First-principles data

- PtPb4 (Ccce), (001) surface, 6.7 Å film: PBE computed band gap 0.00 eV; vs measured: bulk PtPb4 (P4/nbm): band gap = 0 eV (a metal, no gap)